DFT results

Q: What does DFT (PBEsol) give for Ni6InSn (space group P-6m2)?
A: The D(E) averaged from about 0.4 eV below to about 0.4 eV above EF is 1.109 states/eV per atom.

Q: What does r2SCAN meta-GGA give for a Ge(Ti)⁰ center in HfTiGe (space group #129) (24-atom cell)?
A: The mean radial shift ⟨Δr⟩ of the defect's first neighbours (negative if inward) is -0.013 Å and the maximum host-atom displacement is 0.134 Å.

Task: estimate the DFT-LDA result for Bi2Te2S (space group #12).
Answer: theoretical band gap 0.28 eV
In the lab, Bi2Te2S (R-3m) shows a band gap of 0.22 eV (polycrystal, from the Seebeck coefficient against temperature).

Q: What does rMS-RPBEl give for a 2D sheet of AuCoF6 (space group #2) (1 layer)?
A: The EA is 7.01 eV.

Task: estimate the HSE06 hybrid DFT result for an Y(Al)⁰ center (next to 5 Al, 2 Y and 3 Zn) in Y3Zn4Al7 (space group #2) (28-atom cell, from the pure elements) (remark: doubtful: it includes the strain energy of another functional's geometry).
Answer: E_form 1.69 eV

Q: What does r²SCAN+D3(BJ) give for a 2D sheet of Ca2CdI6 (space group #162) (2 layers)?
A: The EA is 3.71 eV.

Q: What does HSE06 hybrid DFT give for a Fe(Zn) center in zinc silicate (space group #122) (1 in 12)?
A: The ΔE_sub is 0.03 eV.

Q: What does vdW-DF-cx give for corundum-type vanadium sesquioxide?
A: The D(E) averaged from about 0.4 eV below to about 0.4 eV above EF is 0.788 states/eV per atom, the near-EF spin polarization is 48.72 % and the maximum site-projected spin moment is 1.172 μ_B.
In the lab, V2O3 (R-3c) shows an ordered moment of 1.2 μB (for V).

Task: estimate the HSE03 result for a V(Pd)⁰ center (12-fold site) in Pd5SnGe (space group #123) (28-atom cell).
Answer: D(E) averaged from about 0.4 eV below to about 0.4 eV above EF 0.217 states/eV per atom

Task: estimate the r²SCAN+rVV10+SOC result for a Br(S) center (site 2 of 7) in Nb2Mo2S7Se (space group #6) (1 in 14).
Answer: D(E) averaged from about 0.4 eV below to about 0.4 eV above EF 0.409 states/eV per atom

Q: What does MACE-MPA-0 (machine-learned potential) give for a Sb(P) center in Mg3Pb3P2TeO14 (space group #150) (1 in 4)?
A: The ΔE_sub is 5.03 eV.

Q: What does HSE06 hybrid DFT give for a Cu(Mg) center (site 1 of 2) in β-magnesium molybdate (1 in 4) (remark: doubtful)?
A: The theoretical largest gap near EF is 3.521 eV.
In experiments on MgMoO4 (C2/m), the optical gap is 4.97 eV (the energy at which the edge's Urbach tails converge, from 100 to 500 K, by optical absorption, on a single crystal).

Q: What does HSE06 hybrid DFT give for AgCd2InS4 (space group #8)?
A: The theoretical largest gap near EF is 1.263 eV and the theoretical energy of the lowest unoccupied state relative to the highest occupied state is 1.263 eV.

Q: What does DFT (PBEsol) give for the (001) surface of Co3Ni (space group #59) (12.8 Å film)?
A: The specific surface energy is 2.67 J m-2.

Task: estimate the DFT (PBEsol) result for the (100) surface of ScRhAu2 (space group #139) (9.7 Å film).
Answer: vacuum work function 4.44 eV

Task: estimate the DFT (PBEsol) result for the (010) surface of Ag3Cd2BiO6 (space group #12) (5.1 Å film).
Answer: specific surface energy 0.58 J m-2

Task: estimate the HSE06 hybrid DFT result for the (11-20) surface of MgHfAs2 (space group R3m) (5.7 Å film).
Answer: EA 4.37 eV

Q: What does SCAN+rVV10 give for In4GaAlSb6 (space group #25) (remark: doubtful)?
A: The D(E) averaged from about 0.4 eV below to about 0.4 eV above EF is 0.445 states/eV per atom.

Task: estimate the HSE03 result for hexagonal hafnium diboride.
Answer: D(E) averaged from about 0.2 eV below to about 0.2 eV above EF 0.091 states/eV per atom

Q: What does r2SCAN meta-GGA give for a P(C) center (site 1 of 3) in Y4C5 (space group #55) (1 in 20)?
A: The a is 6.640 Å, the unit-cell parameter b is 11.94 Å, the c lattice constant is 3.721 Å, the mean distance between the dopant and its 6 nearest neighbours is 2.660 Å and the volumetric strain based on volume per atom is 1.786 %.

Task: estimate the HSE12s result for a 2D sheet of In4Se3S (space group #10) (2 layers).
Answer: conduction-band effective mass 0.19 m0

Q: What does DFT (PBEsol) give for the (110) surface of YbAu2 (space group #139) (5.2 Å film)?
A: The specific surface energy is 0.83 J m-2.

Task: estimate the DFT (PBEsol) result for Al substituting for Cu in Cu2SiTe4 (space group P-42m) (1 in 8).
Answer: D(E) averaged from about 0.4 eV below to about 0.4 eV above EF 0.562 states/eV per atom

Task: estimate the LAK result for CoIn4 (space group #221).
Answer: theoretical band gap 0.00 eV